DFT results

AlCeNi$_4$ (space group #65)
functional: DFT-r2SCAN
atomic volume: 14.0 Å^3/atom

BrGdI$_5$La (space group #1)
functional: r²SCAN+rVV10
heat of formation: -1.72 eV atom⁻¹

TiICl2 (space group Cmcm)
functional: r²SCAN+U+rVV10
ρ: 3.43 g cm⁻³
formation energy ΔE$_{cp}$ relative to the most competing phases: 38 meV/atom

BaMg2Ga2N4 (space group P4/m)
functional: DFT-r2SCAN
net spin moment: 0.00 Bohr magnetons per atom

mercury(II) orthoborate (Hg$_3$(BO$_3$)$_2$) (space group #12)
functional: DFT-PBEsol
calculated energy gap: 1.64 eV

Cd$_4$F$_6$O (space group #137)
functional: DFT-r2SCAN
ρ: 6.31 g cm⁻³
formation energy ΔE$_{cp}$ relative to the most competing phases: -4 meV/atom
cohesive energy: 3.40 eV atom⁻¹

TmCr(BO3)2 (space group R-3)
functional: DFT-PBE
ρ: 5.52 g cm⁻³
formation energy ΔE$_{cp}$ relative to the most competing phases: 15 meV/atom

rucklidgeite (Bi$_2$PbTe$_4$)
functional: r²SCAN+rVV10
ρ: 7.78 g cm⁻³
formation energy ΔE$_{cp}$ relative to the most competing phases: -2 meV/atom
cohesive energy: 2.94 eV atom⁻¹
experiment: density 7.92 g/cm³ (trigonal)

Ac$_2$FGe$_2$ (space group #63)
functional: DFT-r2SCAN
net spin moment: 0.00 Bohr magnetons per atom

Cs$_2$Dy$_4$O$_7$ (space group #162)
functional: DFT-r2SCAN
remark: 4f moments left out
net spin moment: 0.00 Bohr magnetons per atom

CaMn4O8 (space group C2/m)
functional: r²SCAN+U
formation energy ΔE$_{cp}$ relative to the most competing phases: 39 meV/atom

KSbSn (space group #186)
functional: DFT-PBE
heat of formation: -0.35 eV atom⁻¹

GdNO$_2$Th (space group #164)
functional: r²SCAN+rVV10
atomic volume: 15.1 Å^3/atom

IrPS (space group Pca21)
functional: DFT-r2SCAN
net spin moment: 0.00 Bohr magnetons per atom

rorisite (CaClF) (space group P4/nmm)
functional: DFT-r2SCAN
heat of formation: -3.52 eV atom⁻¹

Cu$_2$S$_4$TlV (space group #3)
functional: DFT-HSE06
calculated energy gap: 2.00 eV

F$_6$MoTl (space group #71)
functional: r²SCAN+U
heat of formation: -2.51 eV atom⁻¹

SiU$_2$ (space group #12)
functional: DFT-r2SCAN
largest local moment: 0.77 μ_B
net magnetization: 0.00 T
modulus of the electron spin polarization P(E$_F$): 0.0 %
ferromagnetic stabilization energy relative to the lowest competing magnetic order: -13 meV per magnetic atom

TlFeBr3 (space group Pnma)
functional: r²SCAN+U
atomic volume: 28.6 Å^3/atom

GeMgNi (space group #74)
functional: DFT-r2SCAN
atomic volume: 14.6 Å^3/atom
experiment: GeMgNi (Pnma): volume 15.25 Å³/atom (293 K, diffraction)

B$_2$BeCr$_2$ (space group #127)
functional: DFT-r2SCAN
net spin moment: 0.40 Bohr magnetons per atom

F$_2$O$_{11}$Te$_4$ (space group #15)
functional: DFT-r2SCAN
net spin moment: 0.00 Bohr magnetons per atom

K8I7 (space group Fm-3m)
functional: DFT-HSE06
calculated smallest direct gap: 1.58 eV

beta-lead fluoride
functional: r²SCANh
heat of formation: -2.56 eV atom⁻¹
experiment: formation enthalpy -675.99 kJ/mol (beta, 298.15 K)

CaNaO$_4$Sb (space group #10), compare: mixture
functional: PBEsol against the same mixture
energy above the competing phase assemblage at the GGA-PBEsol level: 2 meV/atom

tetradymite Bi$_2$STe$_2$ (space group #166)
functional: DFT-PBE
calculated energy gap: 0.66 eV
experiment: band gap 0.22 eV (polycrystal, from the Seebeck coefficient against temperature)

thallium tungstate (Tl$_2$WO$_4$) (space group #164)
functional: r²SCAN+rVV10
atomic volume: 19.2 Å^3/atom

mercury gallium selenide (HgGa$_2$Se$_4$) (space group #121)
functional: HSE06 with spin-orbit coupling
energy gap E$_g$ from the HSE06 hybrid functional with spin–orbit interaction: 1.59 eV
spin splitting at the top of the valence band with the HSE06 hybrid functional: 0.000 meV
HSE06 Rashba coefficient α$_R$ at the VBM: 0.06 eV Å
conduction-band-edge spin splitting calculated with HSE06: 0.000 meV
Rashba parameter at the conduction band minimum (HSE06): 0.13 eV Å
single-axis share of the spin texture at the conduction band minimum in HSE06: 50 %
experiment: HgGa2Se4 (I-4): band gap 1.95 eV (single crystal, photoelectric measurements)

F$_4$NaTi (space group #43)
functional: r²SCAN+U
net spin moment: 0.17 Bohr magnetons per atom

Cs$_2$F$_6$TiV (space group #12)
functional: r²SCAN+U
atomic volume: 18.8 Å^3/atom

sodium lanthanum sulfide (NaLaS$_2$) (space group #186)
functional: r²SCAN+rVV10
atomic volume: 25.6 Å^3/atom

Co$_8$In$_4$YZr$_3$ (space group #221)
functional: DFT-r2SCAN
net spin moment: 0.00 Bohr magnetons per atom